| compound | symmetry | case | lab value | method | remark | result |
|---|---|---|---|---|---|---|
| PtAu5 | Cmmm, orthorhombic | - | - | EAM (force field) | without LO-TO splitting | top zone-centre optical mode 276 cm⁻¹ |
| Rb2AuCuSe2 | C2/m, monoclinic | +2% strain along the [100] axis, no transverse cell relaxation | - | DFT (PBEsol) | - | total energy per atom referenced to zero strain 1.341 meV per atom; stress along the uniaxial loading direction (positive for tension) 0.615 GPa |
| CsAlTe2 | I4/mcm, tetragonal | - | - | B3PW91 | - | computed lowest direct bandgap 3.372 eV |
| Y2PtTe | R3m, rhombohedral | - | - | PET-OMat-S (machine-learned potential) | - | volume per atom 28 A^3/atom |
| CaInF6 | Fm-3m, cubic | - | - | PET-MAD-S 1.6 (machine-learned potential) | without LO-TO splitting | top zone-centre optical mode 540 cm⁻¹ |
| PtPd2Ga | P4/mmm, tetragonal | - | - | HSE06 hybrid DFT | - | computed bandgap energy 0.0 eV |
| InAl5As3Bi3 | P3m1 | on the lattice of InAl5As3Sb3 | - | DFT (PBEsol) | - | lowest optical phonon frequency at Γ (imaginary shown as negative) 22.54 cm⁻¹ |
| RuAsTe | P21/c, monoclinic | - | - | r2SCAN meta-GGA | without LO-TO splitting | top zone-centre optical mode 294 cm⁻¹ |
| BaIr2Cu | R3m, rhombohedral | - | - | DFT (PBEsol) | - | bulk elastic modulus 100 GPa |
| Sn2PbSi | I-42d, tetragonal | uniaxial [110] strain of +1% | - | MACE-MPA-0 (machine-learned potential) | without LO-TO splitting | top zone-centre optical mode 245 cm⁻¹ |
| V2RhC | R-3m, rhombohedral | - | - | DFT (PBEsol) | - | intrinsic resistivity at 300 K 22 micro-ohm cm |
| AgInS2 | Pmn21 | - | - | r2SCAN meta-GGA | - | ΔH_f -0.5 eV per atom |
| CaIrSn | P4/nmm, tetragonal | under biaxial strain of -1.5% in the (001) plane | - | HSE06 hybrid DFT | - | N(E) within ~0.2 eV of E_F 0.412 states/eV per atom; total energy per atom referenced to zero strain 5.965 meV per atom; direction-averaged in-plane stress σ_ip (positive for tension) -2.785 GPa |
| GaSc3N4 | C2/m | - | - | DFT (PBEsol) | - | largest normal-mode wavenumber at the simulation cell's Brillouin-zone center 641.8 cm⁻¹ |
| ZrMo3S6Te2 | P3m1 | - | - | HSE06+D3(BJ) | - | N(E) within ~0.4 eV of E_F 0.140 states/eV per atom; largest on-site spin moment 0.035 μB |
| PbMg3SeTe3 | Pmm2, orthorhombic | - | - | rMGGAC | - | computed bandgap energy 1.8 eV |
| BaPbSe2 | R-3m, rhombohedral | - | - | DFT (PBEsol) | - | computed bandgap energy 1.5 eV |
| AgAl | Pmmn, orthorhombic | - | AgAl (R-3m): volume = 17.18 Å³/atom (diffraction) | EAM (force field) | doubtful: it relaxed to a cell whose proportions differ from the given one's by over 8% | volume per atom 17 A^3/atom |
| Cs2SnCl4Br2 | C2/m | - | - | vdW-DF2 | - | bulk elastic modulus 15 GPa |
| In5P2As2Sb | I-4m2, tetragonal | - | - | TASK | - | m_h* (harmonic average over directions) 0.125 m_e |
| NaMgBN2 | I-4m2, tetragonal | - | - | r2SCAN meta-GGA | - | length of lattice vector a 4.081 angstrom; c-axis length 8.853 angstrom; density 1.940 g/cc; mean nearest-neighbor separation 1.692 angstrom; shortest B–X distance (X in the first shell) 1.340 angstrom; largest B–ligand distance in the first coordination shell 1.340 angstrom |
| Ga2AlBSb4 | P-42m, tetragonal | - | - | DFT (PBEsol) | - | ΔH_f 0.1 eV per atom |
| LiYC | F-43m | - | - | QSGW | - | computed bandgap energy 1.7 eV |
| Ba2PtH4 | I4/mmm, tetragonal | - | - | HSE06 hybrid DFT | - | ΔH_f -0.7 eV per atom |